Computed values

HSE06@PBE run on La2GeBr2, two-dimensional (2D) nanosheet finished: ionization potential = 4.79 eV
DFT-PBE run on SnSiO4 [C2], +3% uniaxial strain along [001], other dimensions held finished: conduction-band effective mass = 0.68 m_e
PBE+D3(BJ) run on TaWS4 [P-6m2] finished: cell length a = 3.227 Å, c-axis lattice parameter = 12.03 Å, D_calc = 7.543 g/cc, avg. NN distance r_NN = 2.436 Å
DFT-PBEsol run on FeNbO4 [Cmmm], +2% biaxial strain in the (001) plane, other dimensions held (remark: not the ground state) finished: largest atomic spin magnetic moment = 3.760 μB, strain energy E_s = 10.52 meV/atom, average of the two in-plane principal stresses (tension taken as positive) = 7.355 GPa
DFT-PBEsol run on TiMnSi2 [P21], +0.5% uniaxial strain along [001] finished: cell length a = 4.634 Å, length of lattice vector b = 4.757 Å, c-axis lattice parameter = 4.683 Å, D_calc = 5.119 g/cc, avg. NN distance r_NN = 2.364 Å, minimum distance from Mn to its nearest neighbors = 2.263 Å
SevenNet-0 (machine-learned potential) run on SiCO4 [P2] (remark: without LO-TO splitting) finished: highest Γ-point phonon frequency = 1220 1/cm
DFT-PBEsol run on arsenic triselenide, two-dimensional (2D) nanosheet finished: theoretical band gap E_g = 0.63 eV
MACE-MPA-0 (machine-learned potential) run on HfGe2SiO8 [Pm] (remark: without LO-TO splitting) finished: highest Γ-point phonon frequency = 831 1/cm
PBE+D3(BJ) run on alpha-beryllium iodide [Ibam] finished: lowest zone-center optical phonon frequency (negative if imaginary) = 44.17 1/cm
PET-OMat-S (machine-learned potential) run on gallium(II) sulfide, two-dimensional (2D) nanosheet, uniaxial strain of +1.6% in the sheet plane, transverse to the shortest primitive vector finished: strain energy E_s = 1.686 meV/atom, 2D uniaxial stress σ (positive in tension) = 1.161 N/m
PBE+D3 run on Mg4SeTe3 [P-4m2] finished: conduction-band effective mass = 0.17 m_e
TPSS run on hexagonal boron nitride, -1% equibiaxial strain in (0001) (remark: doubtful) finished: hole effective mass m_h* harmonically averaged over directions = 1.123 m_e
PW91 run on RuNiAl3 [I4mm], at 7.5 GPa finished: density of states within about 0.2 eV of the Fermi energy = 0.312 states/eV per atom
SevenNet-0 (machine-learned potential) run on CaZn2NSb [Pmmm], 1.5 GPa finished: atomic volume = 18.0 A^3/atom
rev-vdW-DF2 run on bismuth bromide [P6322], -1.5% equibiaxial strain in (0001) finished: atomic volume = 33.5 A^3/atom [expt.: unstrained BiBr3 (C2/m): volume 36.37 Å³/atom (diffraction)]
LAK run on Cd2SnS2Te [Imm2] (remark: doubtful: it includes the strain energy of another functional's geometry) finished: ΔE_f = -0.44 eV per atom